DFT results

Compound	Symmetry	Case	Method	Remark	Result	experiment
(111) intermetallic RbSrPd4 surface	F-43m	-	DFT (LDA)	-	surface energy 0.96 J/m2	-
Sn in Si(001) under +1.3% strain exposed to Br at Δμ_Br = −0.55 eV	-	-	DFT-r2SCAN	-	surface energy 0.871 J/m²; distance to a phase boundary 0.52 eV; segregation energy -0.245 eV	-
ScInSi	Cmcm	-	DFT-r2SCAN	-	formation energy -0.48 eV/atom	-
GaAs (dopant: Be, doping density: 10^19.21/cm³, growth: 950 °C at anion share 0.41)	-	-	HSE (33% exact exchange) defect energies in mass action	-	log10 of the holes per cm³ 19.21; log10 of the compensating charge per cm³ 14.35; supersaturation -0.410 eV	-
TiNiSi-type LaPtSn	Pnma	-	r2SCAN+rVV10	-	volume 23.8 Å³/atom	volume = 23.63 Å³/atom (diffraction)
H|Ge2Si1|H at −0.7% strain with 6×10¹² electrons per cm²	-	-	Quantum ESPRESSO (PBE, charged gate)	-	Stark shift of the gap 52 meV; capacitance-equivalent thickness 1.83 nm	-
Co5Ir3P4 (cobalt iridium phosphide)	P-42m	(001) surface plane	PET-MAD (on structures that it relaxed, not DFT)	-	barrier to splitting gaseous N2 by a learned potential, which relaxed the structures 2.11 eV; barrier to splitting adsorbed N2 by a learned potential, which relaxed the structures 2.91 eV	-
ThPt6B2 (thorium platinum boride)	R-3m	-	DFT-r2SCAN	-	formation energy -0.75 eV/atom	-
(10-10) intermetallic CsPt2Ag3 surface	P6/mmm	-	DFT-PBE	perhaps lowered by a distortion	surface energy 0.41 J/m2	-
plutonium arsenide (PuAs)	Fm-3m	-	DFT-r2SCAN	-	largest atomic moment 4.81 μB; magnetisation 0.00 T; size of the spin polarisation at Fermi level 0.0 %; lead of parallel spins over the best other order -21 meV per magnetic atom	ordered moment = 0.58 μB (for Pu), saturation moment per atom = 0.335 μB
IrAsSe	P2_13	-	r2SCAN+rVV10	-	density 10.89 g/cm³; energy above competing phases 8 meV/atom; cohesive energy 5.07 eV/atom	IrAsSe (pyrite type, Pa-3): density = 10.97 g/cm³ (298 K, X-ray density)
zirconium molybdate (ZrMo2O8)	P-3m1	-	DFT-HSE06	-	calculated band gap 4.62 eV	-